Simulation summary

| Formula | Symmetry | Case | measured | Method | Calculated min. direct gap [eV] |
|---|---|---|---|---|---|
| Na2HCl | - | (11-20) film, about 7 Å thick ({110} on the underlying cubic axes) | - | PBEsol | 3.354 |
| wurtzite GaAs | - | (10-10) facet, 13.7 Å film | bulk GaAs (sphalerite, F-43m): band gap = 1.43 eV (at Γ) | LDA | 0.833 |
| GaS | No. 166 | - | GaS (3-layer polytype, R-3m): band gap = 2.55 eV (film, room-temperature photoluminescence) | HSE06@PBE | 2.325 |
| CdZnTe₂ | No. 160 | - | - | HSE06@PBE | 1.335 |
| InAs | - | (110) film, about 13 Å thick | - | PBE0@PBE | 1.474 |
| In3AlAs4 | Cm | (010) surface, 6.3 Å film | - | HSE06@PBE | 1.213 |
| GeSiN₂O | No. 4 | - | - | HSE06@PBE | 5.155 |
| GaAlSbBi | - | (11-20)-oriented slab, about 9 Å thick (on the ordered crystal's own axes) | - | PBE | 0.724 |
| GeSi₃ | No. 31 | (1 1 0) facet, 10.4 Å film, hydrogen-capped | - | r2SCAN | 1.835 |
| YSc₄N₅ | No. 12 | (1 0 0) facet, 9.4 Å film | - | PBE | 0.694 |
| moganite (SiO₂) | - | - | SiO2 (P42/mnm): optical gap = 8.75 eV (single crystal, 290 K, optical absorption threshold) | HSE06@PBE | 7.855 |
| HfZrS₄ | No. 12 | 2D form, 2 layers | - | GLLB-SC | 2.145 |
| trigonal LiNbO₃ | - | (11-20) facet, 7.7 Å film | bulk LiNbO3 (R3c): smallest direct gap = 4.12 eV (optical absorption) | r2SCAN | 3.366 |
| MgZnBr₄ | No. 12 | - | - | HSE06@PBE | 4.595 |
| HfTiO4 | P21/m | - | - | HSEsol | 5.201 |
| AlNbO₄ | No. 60 | (0 1 0) facet, 5.6 Å film | - | HSE06 | 5.574 |